Calculated properties

We ran r2SCAN meta-GGA on Ba3SrMo4O16 (P1) (+0.75% biaxial strain in the (010) plane) and found that its cell volume per atom is 16.4 Å^3/atom.
When FeGeSi (#46) (NM calculation) is calculated with DFT (PBEsol), the cell volume per atom is 12.8 Å^3/atom.
When Zr3Mo3GaSn (#146) (uniaxial strain ε = +0.75% along [1-100]) is calculated with MACE-MPA-0 (machine-learned potential), the cell volume per atom is 18.5 Å^3/atom.
When NaLiTa2O6 (#146) (uniaxial strain ε = -1.5% along [11-20]) is calculated with PET-OMAD-S (machine-learned potential), the cell volume per atom is 11.2 Å^3/atom.
We ran MACE-MPA-0 (machine-learned potential) on TiNbN2 (#12) (-2% (001) biaxial strain) and found that its cell volume per atom is 10.0 Å^3/atom.
When Pd4GeSn (#187) (under 7.5 GPa) is calculated with PET-MAD-S 1.6 (machine-learned potential), the cell volume per atom is 15.2 Å^3/atom.
When TiFe (#221) is calculated with r2SCAN meta-GGA, the cell volume per atom is 12.7 Å^3/atom. Experiment gives it a volume of 13.18 Å³/atom (diffraction).
We ran PET-MAD-S 1.6 (machine-learned potential) on NbAs2 (#205) and found that its cell volume per atom is 21.5 Å^3/atom. Measurements on NbAs2 (C2/m) find a volume of 18.01 Å³/atom (295 K, diffraction).
When rhombohedral LaAlO3 (R-3c) (at 9 GPa) is calculated with DFT-LDA, the cell volume per atom is 10.1 Å^3/atom. Experiment gives LaAlO3 (R-3c) at ambient pressure a volume of 10.85 Å³/atom (diffraction).
When MgZn2O3 (#119) (+1.2% (001) biaxial strain) is calculated with vdW-DF-C09, the cell volume per atom is 12.0 Å^3/atom.
We ran DFT-LDA on Sc2YN3 (#71) and found that its cell volume per atom is 12.0 Å^3/atom.
We ran PET-OMat-S (machine-learned potential) on Rb2VCS (#187) and found that its cell volume per atom is 24.6 Å^3/atom.
When TiTaRu2 (#123) is calculated with DFT (PBE), the cell volume per atom is 15.3 Å^3/atom.
We ran DFT (PBE) on CoAgSi2As2 (#160) and found that its cell volume per atom is 17.3 Å^3/atom.
We ran r2SCAN meta-GGA on WP2 (#12) and found that its cell volume per atom is 14.7 Å^3/atom. In experiments on it, the volume is 14.60 Å³/atom (diffraction).
When TaNbMo2P4 (#156) is calculated with AM05, the cell volume per atom is 14.7 Å^3/atom.